Calculated properties

[DFT-PBEsol] SnSi3 (No. 160), ε_biax = +3% in the (0001) plane: energy relative to the unstrained structure = 20.78 meV per atom, direction-averaged in-plane stress σip (positive for tension) = 4.483 GPa
[HSE06@PBE] GeAsSe, sheet: calculated band gap = 2.7 eV
[non-SCC DFTB (tight binding)] 4H-silicon carbide, ε_biax = +1% in the (0001) plane (remark: without LO-TO splitting): highest phonon wavenumber at q = 0 (without LO–TO splitting) = 783 cm-1; vs experimental value: unstrained SiC (3-layer polytype, F-43m): highest zone-centre phonon 795 cm⁻¹ (Raman)
[DFT (LDA)] MoSb (No. 187): DOS within ~0.2 eV of EF = 0.484 states/eV per atom, ⟨vF⟩ = 5.212 10⁵ m/s
[DFT-PBEsol] SnGe (I-4m2), -0.5% biaxial strain in the (110) plane: DOS within ~0.2 eV of EF = 0.454 states/eV per atom, ⟨vF⟩ = 12.28 10⁵ m/s
[DFT-PBE] NaMgSb (No. 129), ε_biax = -2.4% in the (001) plane: atomic volume = 27 Å³/atom; vs experimental value: unstrained NaMgSb (P4/nmm): volume 27.57 Å³/atom (diffraction)
[DFT-r2SCAN] Mo2TiVO8 (Pmmm) (remark: doubtful: the cell isn't fully relaxed): calculated band gap = 0.0 eV
[revPBE+D3(BJ)] tiemannite (mercury selenide): longitudinal sound velocity vl (polycrystalline) = 2.816 km s⁻¹, polycrystalline transverse sound velocity = 1.154 km s⁻¹, Debye temperature from elastic wave velocities = 126.4 K; vs experimental value: Debye temperature 153 K (sphalerite, 0 K)
[DFT (LDA)] Ge2BiGa3Se8 (No. 21): calculated band gap = 0.0 eV
[DFT-HSE06] GeSi3O8 (No. 160): calculated Eg^dir = 6.635 eV
[DFT-PBE] NaAgH2O2 (No. 18) (remark: doubtful): orientationally averaged effective hole mass (harmonic average) = 1.650 m_e
[rSCAN] NbSnS4, ultrathin sheet: work function = 6.2 eV
[MACE-MPA-0 (machine-learned potential)] M'-type yttrium tantalate, ε_biax = +1.5% in the (100) plane: energy relative to the unstrained structure = 3.808 meV per atom, direction-averaged in-plane stress σip (positive for tension) = 3.038 GPa
[DFT-PBE] orthorhombic zinc germanium nitride (No. 33): mass density = 5.853 g/cc, mean nearest-neighbour distance = 1.925 Å, a = 5.518 Å, cell parameter along the b axis = 6.499 Å, c lattice constant = 5.254 Å, shortest interatomic distance involving Zn = 2.044 Å; vs experimental value: a = 6.44, b = 5.467, c = 5.191 Å (ordered orthorhombic, wurtzite-derived, Pna21 setting, x-ray diffraction, on the paper's own axes)
[DFT-PBEsol] Mo2S3Se, ultrathin sheet, in-plane strain: +0.5%, biaxial: average electron effective mass = 0.48 m_e
[DFT-PBEsol] wurtzite gallium phosphide: mass density = 4.167 g/cc, mean nearest-neighbour distance = 2.351 Å, a = 3.831 Å, c lattice constant = 6.315 Å, average nearest-neighbor distance at the 4-coordinate Ga site = 2.353 Å; vs experimental value: GaP (P63mc): a = 3.839, c = 6.34 Å (nanostructure, powder X-ray diffraction); GaP (zinc blende, F-43m): density 4.138 g/cm³